Simulation summary

| compound | symmetry | system | method | remark | result | expt. |
|---|---|---|---|---|---|---|
| MgSc2S4 thiospinel | - | - | HSE06 | - | calculated minimum direct energy gap 2.61 eV | band gap 3.0 eV (powder, 300 K, optical) |
| tetragonal ZrNb3Zn | P4mm | - | PBEsol | - | cell volume per atom 18 A^3/atom | - |
| orthorhombic Tl5SrTiNbSe8 | P2_12_12 | - | HSE06 | - | calculated minimum direct energy gap 2.56 eV; calculated Eg (with SOC) 2.28 eV | - |
| hexagonal Mn3Pt | P6_3/mmc | - | r2SCAN | - | flat-surface absorptance averaged over the solar spectrum 44 %; daylight transmittance at a film thickness of 10 nm 20 %; plasmonic FOM (−Re ε/Im ε) at 633 nm 0.00; spectral reflectance at 633 nm 54 % | - |
| tetragonal Nb6Mo3PtIn2 | P4_2/mmc | - | r2SCAN | - | bulk modulus 194 GPa | - |
| hexagonal ZrBe2 | P6/mmm | - | r2SCAN | - | E_form -0.2 eV per atom | - |
| hexagonal TiTaN2 | P6_3/mmc | - | r2SCAN | - | energy width of the hyperbolic regime 0.00 eV; chroma in the L*a*b* color space 9; L* 79; a* (+ red, − green) -5; CIE b* 7; lowest plasma energy Ep over electric-field directions 3.91 eV | - |
| orthorhombic Ho3AsSeS | Imm2 | - | r2SCAN+rVV10 | - | E_form -2.1 eV per atom | - |
| rhombohedral Ti2Fe2Ir2ZnSi | R-3m | element: Zn | r2SCAN, harmonic | - | single-axis r.m.s. atomic displacement √⟨u²⟩ of Zn at T = 298 K (r2SCAN meta-GGA) 0.063 angstrom | - |
| orthorhombic CoNi2Si6 | Cmcm | - | PBEsol | - | E_form -0.5 eV per atom | - |
| tetragonal In2SbAs | P-4m2 | - | HSE06+D3 | - | calculated band-gap energy 0.3 eV | InAs0.50Sb0.50 (alloy, zinc blende, F-43m): band gap 0.11 eV (film, 5 K, magneto-infrared transmission) |
| tetragonal NaZnAs | P4/nmm | - | HSE06 | - | calculated minimum direct energy gap 1.15 eV; theoretical density 4.41 g/cm^3; E_compound − E_competing phases -93 meV/atom | - |
| ScS | P63/mmc | - | r2SCAN+rVV10 | - | lowest plasma energy Ep over electric-field directions 3.55 eV; intermediate-to-maximum principal plasma frequency ratio 0.75; flat-surface absorptance averaged over the solar spectrum 49 %; daylight transmittance at a film thickness of 10 nm 60 %; plasmonic FOM (−Re ε/Im ε) at 633 nm 0.67; spectral reflectance at 633 nm 56 % | - |
| rhombohedral Zr7I6Br8 | R3 | - | r2SCAN | - | theoretical density 5.46 g/cm^3; E_compound − E_competing phases 26 meV/atom; cohesive energy (E_coh) 4.04 eV per atom | - |
| FeZn3 | P63/mmc | (10-10) surface | r2SCAN | - | surface energy σ 1.1 J m-2 | - |
| stannite CuZn2GaSe4 | - | - | r2SCAN+rVV10 | - | shear modulus G 31 GPa; tensile modulus 81 GPa | - |
| Te8S | C2 | - | HSE06 | - | calculated minimum direct energy gap 0.66 eV | - |
| (010) orthorhombic OsIr2ZnGa2Ge2 surface | Pnn2 | - | r2SCAN | - | E_vac − EF 4.7 eV | - |
| α-CoV2O6 | C2/m | - | r2SCAN+U | - | magnetic moment 0.0 Bohr magnetons per atom | saturation moment per atom 0.5 μB (powder, in a saturating field, 2 K, SQUID-VSM) |
| (105) tetragonal BePt4S5 surface | P-4m2 | - | r2SCAN | may be polar | surface energy σ 1.0 J m-2 | - |
| Se8S | P1 | - | r2SCAN | - | bulk modulus 13 GPa | - |
| (32-51) rhombohedral Au6SnGe3Si6P12 surface | R3m | - | r2SCAN | perhaps lowered by a distortion | surface energy σ 0.9 J m-2 | - |
| monoclinic Cu2Al2TeSe3 | C2 | - | HSE06 | - | static dielectric constant ε0 9 | - |
| cubic Ta2Mn13Co8B6 | Fm-3m | - | r2SCAN | - | theoretical density 8.51 g/cm^3; cohesive energy (E_coh) 4.80 eV per atom; N(EF) 0.458 per eV per atom | - |